Simulation summary

Within HSE06+D3(BJ), a sheet of TaSe2 [R-3m] (2 layers) is found to have a work function of 4.75 eV. Experimentally, TaSe2 (P63/mmc) has a work function of 5.5 eV (film, 4 layers, in-situ ultraviolet photoemission).

Within HSE, Sn2Pb3S4Se(110) [#107] (11.7 Å film) is found to have an ionization energy of 4.14 eV.

Within r²SCAN, Se substituting for As (site 1 of 3) in In8N3As5 [Pmm2] (1 in 10) is found to have a substitution energy of -0.78 eV.

Within r²SCAN, the (10-11) facet of WN2 (tungsten dinitride) [#181] (7.9 Å film) is found to have a theoretical smallest direct gap of 0.719 eV.